Calculated properties

With r2SCAN+rVV10, we obtain for tetragonal Sc₄Se₅ [I4/m] a cell volume per atom of 21.9 Å³ per atom. With DFT-PBEsol, we obtain for rhombohedral AlMn₂C [R3̄m] a cell volume per atom of 10.7 Å³ per atom. Calculations on rhombohedral GaSbTe [R3̄m] with r2SCAN+rVV10 yield a cell volume per atom of 32.0 Å³ per atom. With DFT-r2SCAN, we obtain for tetragonal GaNi₆Co [P4/mmm] a cell volume per atom of 10.8 Å³ per atom. Calculations on orthorhombic Al₂B [Cmcm] with DFT-r2SCAN yield a cell volume per atom of 12.2 Å³ per atom. With DFT-r2SCAN, we obtain for LaMnFeCrN4 [P1] (no spin) a cell volume per atom of 11.7 Å³ per atom. Calculations on monoclinic IrInO [P2₁/c] with DFT-r2SCAN yield a cell volume per atom of 14.4 Å³ per atom. Calculations on orthorhombic RhW [Pmma] with DFT-r2SCAN yield a cell volume per atom of 14.6 Å³ per atom. With r2SCAN+rVV10, we obtain for trigonal Zn₃Mn₂Sb₄ [P3̄m1] a cell volume per atom of 21.9 Å³ per atom. With DFT-r2SCAN, we obtain for orthorhombic Ga₅Si [Cmce] a cell volume per atom of 19.3 Å³ per atom. With r2SCAN+rVV10, we obtain for orthorhombic VSnO₃F [Pca2₁] a cell volume per atom of 11.3 Å³ per atom. Calculations on orthorhombic SnPtIrSiSb [Cmc2₁] with r2SCAN+rVV10 yield a cell volume per atom of 19.2 Å³ per atom. Calculations on monoclinic Y₂Sr₂Se₅ [C2/m] with DFT-r2SCAN yield a cell volume per atom of 30.6 Å³ per atom. Calculations on monoclinic GeTaS₄ [C2/m] with r2SCAN+rVV10 yield a cell volume per atom of 22.2 Å³ per atom. Calculations on hexagonal VMg₃O₄ [P6₃/mmc] with DFT-r2SCAN yield a cell volume per atom of 9.4 Å³ per atom. Calculations on orthorhombic MoMgY₂O₆ [Pmmn] with DFT-r2SCAN yield a cell volume per atom of 13.1 Å³ per atom. With r2SCAN+rVV10, we obtain for orthorhombic Zn₃Ag₂SiAs₄ [Pmma] a cell volume per atom of 20.2 Å³ per atom. Calculations on orthorhombic AlGe₄ [Pmm2] with DFT-r2SCAN yield a cell volume per atom of 22.6 Å³ per atom. Calculations on monoclinic TcLa₂O₅ [P2₁/c] with DFT-HSE06 yield a cell volume per atom of 13.2 Å³ per atom. Calculations on rhombohedral V₆Ca₇SrO₁₄ [R3̄] with r2SCAN+U yield a cell volume per atom of 12.2 Å³ per atom. Calculations on cubic GaFe₄V₃ [Im3̄m] with DFT-r2SCAN yield a cell volume per atom of 12.7 Å³ per atom. Calculations on trigonal In₂TeS₅ [P3m1] with r2SCAN+rVV10 yield a cell volume per atom of 24.4 Å³ per atom. Calculations on orthorhombic Co₃Ge [Cmcm] with DFT-r2SCAN yield a cell volume per atom of 11.3 Å³ per atom. Calculations on trigonal V₂Cu₅O₁₀ [P3̄m1] with r2SCAN+U yield a cell volume per atom of 17.5 Å³ per atom. As measured, V2Cu5O10 (P21/c) has a volume of 11.50 Å³/atom (diffraction).